crystal  experiment  theory  average volume per atom [Å^3/atom]
hafnon (HfSiO4)  volume = 10.73 Å³/atom (diffraction)  DFT (PBE)  11.0